Computed values

Task: estimate the r2SCAN linear response result for Rb2MnTiCl6 (space group C2/m) (transition: Néel).
Answer: linear-response Curie–Weiss temperature Θ_CW -239 K and spin-wave bandwidth (linear response) 125 meV

Task: estimate the DFT-PBE result for MnCo3NiAl3 (space group R-3m).
Answer: enthalpy of formation -0.47 eV atom⁻¹

Q: What does DFT-PBE give for K4As2O7 (space group C2/m)?
A: The enthalpy of formation is -1.63 eV atom⁻¹.

Task: estimate the DFT (r2SCAN) result for inverse perovskite Eu3SnO.
Answer: G-modulus 40.7 GPa and Young modulus 98 GPa

Task: estimate the DFT-PBE result for Co2O(PO4) (space group I4_1/amd).
Answer: incompressibility 147 GPa

Task: estimate the r2SCANh result for Hg4SiS6 (space group Cc).
Answer: cell volume per atom 23.7 Å³ per atom
As measured, it has a volume of 22.96 Å³/atom (diffraction).

Q: What does r2SCAN+rVV10 give for Tl2CdSnTe4 (space group I-42m)?
A: The ρ is 7.31 g/cm3, the energy relative to the most stable decomposition products is -17 meV atom⁻¹ and the cohesion energy is 2.82 eV atom⁻¹.

Task: estimate the r2SCAN+U result for Sr7V2O10 (space group I4/mmm).
Answer: ρ 4.93 g/cm3 and electronic DOS g(E_F) 0.159 per eV per atom

Task: estimate the DFT (r2SCAN) result for RhTe4 (space group P21/c).
Answer: cell volume per atom 28.5 Å³ per atom

Q: What does r2SCAN+U give for Mn2AlOsO6 (space group R3)?
A: The net spin moment is 0.70 μ_B/atom.

Task: estimate the r2SCAN+rVV10 result for BaPtAs (space group P2_13).
Answer: net spin moment 0.00 μ_B/atom

Task: estimate the r2SCAN with spin-orbit coupling result for SrBiO2Br (space group P21/m).
Answer: r²SCAN spin-splitting energy ΔE at the VBM 0.000 meV, valence-band-edge Rashba constant calculated with r²SCAN 0.00 eV Å, conduction-band-edge spin splitting calculated with r²SCAN 0.000 meV, Rashba parameter at the conduction band minimum (r2SCAN) 0.00 eV Å and r2SCAN VBM valley splitting 0.000 meV

Q: What does r2SCAN+U give for ScNbO4 (space group Cm)?
A: The net spin moment is 0.00 μ_B/atom.

Task: estimate the the learned potential PET-MAD, at its own relaxed structure and not DFT's result for Hg3OCl (space group R3).
Answer: MLIP-optimized volume 24.82 Å³ per atom, formation energy of the structure optimised solely with a machine-learnt potential -0.375 eV atom⁻¹ and energy relative to competing phases after MLIP-only relaxation 96 meV atom⁻¹

Q: What does DFT-PBE give for BeSiO3 (space group R-3c)?
A: The enthalpy of formation is -2.48 eV atom⁻¹.

Task: estimate the hybrid DFT (HSE06) result for NaSrSb (space group F-43m).
Answer: calculated band gap 2.22 eV

Q: What does DFT (r2SCAN) give for Ba2HfSnO6 (space group R-3m)?
A: The cell volume per atom is 14.3 Å³ per atom.

Task: estimate the r2SCAN+U result for La2NiCrO6 (space group P-1).
Answer: cell volume per atom 11.7 Å³ per atom

Q: What does DFT (r2SCAN) give for EuCdSbH (space group P4/nmm) (remark: the magnetic order is undecided)?
A: The maximum local magnetic moment is 6.70 Bohr magnetons, the magnetic polarization J is 0.93 T, the absolute value of the spin polarization at E_F is 76 % and the E(lowest non-FM order) − E(FM) is 3 meV per magnetic atom.

Task: estimate the DFT (r2SCAN) result for Y2Ni2In (space group P4/mbm).
Answer: ρ 6.85 g/cm3, energy relative to the most stable decomposition products 34 meV atom⁻¹, cohesion energy 4.49 eV atom⁻¹ and electronic DOS g(E_F) 0.61 per eV per atom

Task: estimate the DFT (r2SCAN) result for NaPd8 (space group I4/mmm) (remark: the magnetic order is undecided).
Answer: net spin moment 0.06 μ_B/atom

Task: estimate the DFT (r2SCAN) result for Cu2FeSiS4 (space group Pmn2_1).
Answer: ρ 3.94 g/cm3, energy relative to the most stable decomposition products -11 meV atom⁻¹ and cohesion energy 4.19 eV atom⁻¹
In the lab, it shows a density of 3.85 g/cm³ (orthorhombic, calculated from X-ray cell).

Q: What does DFT (r2SCAN) give for TlF3 (space group Pnma)?
A: The incompressibility is 73 GPa.

Q: What does PBEsol+U+V (U and V by linear response) give for CuNi4O5 (space group C2/m) (element: Ni)?
A: The largest magnetic moment on any atom calculated with PBEsol+U+V is 1.66 Bohr magnetons.

Q: What does PBE0 give for K2Mg(CO3)2 (space group Cm)?
A: The cell volume per atom is 13.4 Å³ per atom.

Task: estimate the r2SCAN, from the Fermi surface result for thiospinel CuCo2S4.
Answer: average Drude plasma frequency 2.52 eV

Task: estimate the r2SCAN+rVV10 result for Cs6GaSb3 (space group P2_1/m).
Answer: cell volume per atom 43.3 Å³ per atom
Experiment gives it a volume of 44.01 Å³/atom (diffraction).

Task: estimate the r2SCAN+U result for Cs4InCrCl8 (space group I4/mmm).
Answer: cell volume per atom 53.9 Å³ per atom

Q: What does DFT-PBE give for aragonite CaCO3 (space group Pnma)?
A: The ρ is 2.84 g/cm3, the energy relative to the most stable decomposition products is 23 meV atom⁻¹ and the cohesion energy is 6.08 eV atom⁻¹.
As measured, CaCO3 (Pnma) has a density of 2.93 g/cm³ (aragonite, specific gravity). As measured, CaCO3 (R-3c) has a cohesive energy of 2849.3 kJ/mol (298 K, standard enthalpy of atomisation).

Task: estimate the DFT (r2SCAN) result for MgPtAu4 (space group P-6).
Answer: calculated band gap 0.00 eV

Task: estimate the DFT (r2SCAN) result for GdMg4Tl3 (space group Amm2).
Answer: ρ 7.26 g/cm3, energy relative to the most stable decomposition products 114 meV atom⁻¹, cohesion energy 2.22 eV atom⁻¹ and electronic DOS g(E_F) 0.38 per eV per atom

Q: What does DD-r2SCANH with spin-orbit coupling give for CsIrO4 (space group C2/c)?
A: The calculated band gap is 3.10 eV.